SrTm2O4 (Pnma): calculated and measured properties

Volume
- calculated, r2SCAN+rVV10: 13.82 Å³/atom
- calculated, r2SCAN meta-GGA: 13.98 Å³/atom
- lab: 14.26 Å³/atom (diffraction)